According to SevenNet-l3i5 (machine-learned potential), L10 NiFe in P4/mmm (+2% biaxial strain in the (001) plane) (remark: without LO-TO splitting) has a top optical phonon of 243 cm⁻¹.
At the PET-OMat-S (machine-learned potential) level, Ta2Nb2WB5 in R-3m (remark: without LO-TO splitting) shows a top optical phonon of 696 cm⁻¹.
According to MACE-MPA-0 (machine-learned potential), Sr8Sb4OH2 in I4/mmm, No. 139 (remark: without LO-TO splitting) has a top optical phonon of 927 cm⁻¹.
According to DFT-LDA, a two-dimensional crystal of ZrS2 (uniaxial ε = +0.75% along the shortest lattice translation) (remark: without LO-TO splitting) has a top optical phonon of 343 cm⁻¹.
According to PET-OMAD-S (machine-learned potential), half-Heusler MgCuBi ((110) biaxial strain, ε_∥ = +2.25%, ε_⊥ = 0) (remark: without LO-TO splitting) has a top optical phonon of 179 cm⁻¹.
According to PET-OMat-S (machine-learned potential), Ga2PSb in P3m1 (remark: without LO-TO splitting) has a top optical phonon of 319 cm⁻¹.
According to GGA-PBE, TlScTe2 in P4/mmm (remark: without LO-TO splitting) has a top optical phonon of 99 cm⁻¹.
According to PET-OMat-S (machine-learned potential), NiAl in R-3m, No. 166 (biaxially strained by -0.8% in the (0001) plane) (remark: without LO-TO splitting) has a top optical phonon of 341 cm⁻¹.
At the GGA-PBEsol level, In2BP2As in Imm2, No. 44 (remark: without LO-TO splitting) shows a top optical phonon of 698 cm⁻¹.
According to PET-OMAD-S (machine-learned potential), BiAs in R3m (remark: without LO-TO splitting) has a top optical phonon of 149 cm⁻¹.
At the MACE-MPA-0 (machine-learned potential) level, ZrMoO5 in Pm, No. 6 (remark: without LO-TO splitting) shows a top optical phonon of 813 cm⁻¹.
At the PET-OMat-S (machine-learned potential) level, HfNbSi2 in Pmmm, No. 47 (remark: without LO-TO splitting) shows a top optical phonon of 371 cm⁻¹.
According to GGA-PBE, AgIn4 in Ccce, No. 68 (remark: without LO-TO splitting) has a top optical phonon of 136 cm⁻¹.
At the r²SCAN level, zinc-blende GaP in F-43m, No. 216 (remark: without LO-TO splitting) shows a top optical phonon of 362 cm⁻¹. Experimentally, GaP (F-43m) has a highest zone-centre phonon of 365 cm⁻¹ (zincblende, quoted experimental phonon frequency).
According to GGA-PBEsol, Pb2HfTiO6 in Amm2, No. 38 (remark: without LO-TO splitting) has a top optical phonon of 728 cm⁻¹.
According to Stillinger-Weber (force field), Cd2Zn2S3Se in P3m1, No. 156 (remark: without LO-TO splitting) has a top optical phonon of 444 cm⁻¹.